Sr2CdZn3O6 [P1, No. 1]; DFT-r2SCAN; ρ_calc 5.36 g/cm³; cohesive energy 4.16 eV atom⁻¹
zircon scandium orthovanadate; DFT-r2SCAN; magnetic moment per atom 0.00 μ_B/atom
Mo7Mn [Im-3m, No. 229], transition: Curie; PBE linear response; θCW (linear response) 432 K
LiMgSb [P63mc, No. 186]; r2SCAN+rVV10; volume 24.0 Å^3/atom
BaPt [P63/mmc]; r2SCAN+rVV10; theoretical Eg 0.00 eV
KAu [Fm-3m]; DFT-HSE06; E_form -0.18 eV atom⁻¹
CuHgAlBr6 [P1, No. 1]; DFT-HSE06; theoretical direct band gap 3.25 eV
Hf2MoB6 [R-3m, No. 166]; DFT-r2SCAN; E_form -0.80 eV atom⁻¹
spinel tritin tetranitride; r2SCAN, averaged at 300 K; direction-averaged hole mass 2.33 m_e
ordered Ga0.8Al0.2N [Imm2, No. 44]; a calculation of effective masses (r2SCAN on HSE06's structure, without spin-orbit coupling); ⟨mh*⟩ (r²SCAN) 0.85 m_e; DOS effective mass of electrons mde 0.21 m_e; smallest principal value of the conduction-band effective mass tensor 0.21 m_e; heaviest principal electron mass 0.22 m_e; vertical energy gap from the conduction band edge to the next band up 2.39 eV; density of states effective mass of holes mdh 2.31 m_e
LuGeF7 [P212121, No. 19]; DFT-r2SCAN (remark: without LO-TO splitting); highest-frequency Γ mode without LO–TO splitting 677 cm⁻¹
Hg3OCl [C2/c, No. 15]; DFT-r2SCAN; ρ_calc 9.30 g/cm³; energy relative to competing phases -7 meV/atom; cohesive energy 1.57 eV atom⁻¹; vs measured: density = 9.5 g/cm³ (poyarkovite, natural mineral specimen, specific gravity)
zinc-blende cadmium(II) sulfide; perturbation theory (r2SCAN); electronic dielectric constant supplied to AMSET 5.5
strontium magnesium tungstate (Sr2MgWO6) [Fm-3m, No. 225]; DFT-r2SCAN; volume 12.4 Å^3/atom
Sr2Pt [Pnma]; DFT-r2SCAN; theoretical Eg 0.00 eV
Bi2Po3 [P-3m1, No. 164]; DFT-HSE06; theoretical direct band gap 0.22 eV
Na2SrCdSb2 [Pmc21, No. 26]; DFT-r2SCAN; ρ_calc 4.58 g/cm³; energy relative to competing phases -32 meV/atom; cohesive energy 2.46 eV atom⁻¹
La2GeBr2 [P-3m1, No. 164]; r2SCAN+rVV10; magnetic moment per atom 0.00 μ_B/atom
LaPdGe [Imm2, No. 44]; a learned potential, quasi-harmonic to first order, on a structure that the potential relaxed and DFT didn't; αL (directional avg., 300 K, ML potential) 12.6 ppm/°C; thermodynamic Grüneisen parameter at 300 K computed with a machine-learned interatomic potential 1.85; (∂P/∂T)_V at 300 K from a machine-learned interatomic potential 3.48 MPa/K; axial thermal expansivity along a at T = 300 K using a machine-learned force field 7.9 ppm/°C; coefficient of thermal expansion in the b direction at 300 K calculated with a machine learning interatomic potential 18.6 ppm/°C; MLIP-predicted c-axis CTE at 300 K 11.3 ppm/°C
ScI3Cl2 [C2/c, No. 15]; r2SCAN+rVV10; ρ_calc 3.62 g/cm³; cohesive energy 3.26 eV atom⁻¹
SbSeI [Pnma]; r2SCAN+D4; E_form -0.36 eV atom⁻¹; vs measured: formation enthalpy = -77.31 kJ/mol (powder, 298 K, electromotive force)
AgCrTiS4 [P2/m, No. 10]; r2SCAN+rVV10; largest principal effective mass of holes 0.78 m_e; energy separation to the next band at the valence band maximum 0.18 eV; smallest splitting between the lowest and next conduction bands near the conduction band minimum 0.05 eV; smallest separation ΔE_min to the next band for near-edge hole states 0.10 eV
α-NaAlO2 [R-3m]; DFT-r2SCAN (remark: without LO-TO splitting); highest-frequency Γ mode without LO–TO splitting 682 cm⁻¹
LAH (LiAlH4) [I41/a, No. 88], compare: structure; PBE against the same structure; E_PBE − E_PBE(lower structure in the trial's report) 27 meV/atom